Simulation summary

r²SCAN gives SrBaHfVO6 [F-43m, cubic] a mean atomic volume of 12.9 A^3/atom.

MACE-MPA-0 (machine-learned potential) gives Ba2Zn4Si3GeO14 [Pm, monoclinic] a mean atomic volume of 14.9 A^3/atom.

GGA-PBEsol gives TiNi7 [P-6m2] a mean atomic volume of 10.8 A^3/atom.

HSE predicts that Zr6RuS [P-1] has a mean atomic volume of 20.9 A^3/atom.

PET-OMat-S (machine-learned potential) predicts that FeCo3B4 [Pm, monoclinic] has a mean atomic volume of 7.8 A^3/atom.

SevenNet-l3i5 (machine-learned potential) gives Rb2VBr5 [I4mm, tetragonal] (-1.6% strain applied along the [001] axis) a mean atomic volume of 38.1 A^3/atom.

rVV10 predicts that PtTaNbTe6 [Cm, monoclinic] (+1.5% (001) biaxial strain) has a mean atomic volume of 29.0 A^3/atom.

GGA-PBEsol gives La2NiCuGe2 [P-6m2, hexagonal] a mean atomic volume of 21.0 A^3/atom.

GGA-PBEsol predicts that Sr2Bi2O7 [C2/m, monoclinic] has a mean atomic volume of 19.4 A^3/atom.

GGA-PBEsol predicts that BaCu2O2 [I41/amd, tetragonal] has a mean atomic volume of 16.1 A^3/atom. When it is measured, the volume is 16.48 Å³/atom (diffraction).

PET-OMat-S (machine-learned potential) gives In5AsAlP7 [R3m, rhombohedral] (-3% (0001) biaxial strain) a mean atomic volume of 24.1 A^3/atom.

GGA-PBEsol predicts that Cu4Cd2SnSiS2Se6 [Cm, monoclinic] (+2% strain applied along the [001] axis) has a mean atomic volume of 22.3 A^3/atom.

PET-OMAD-S (machine-learned potential) predicts that GaAlPSb [P2/m, monoclinic] has a mean atomic volume of 24.7 A^3/atom.

r²SCAN predicts that KLiCrO4 [I-4, tetragonal] (+1% (001) biaxial strain) has a mean atomic volume of 17.5 A^3/atom. Experimentally, unstrained KLiCrO4 (Pna21) has a volume of 15.01 Å³/atom (diffraction).

AM05 gives Mo (-1.2% strain applied along the [001] axis) a mean atomic volume of 15.2 A^3/atom. Experimentally, unstrained Mo (Im-3m) has a volume of 15.58 Å³/atom (diffraction).

PET-MAD-S 1.6 (machine-learned potential) gives Zn2NF [Fd-3m, cubic] a mean atomic volume of 10.9 A^3/atom.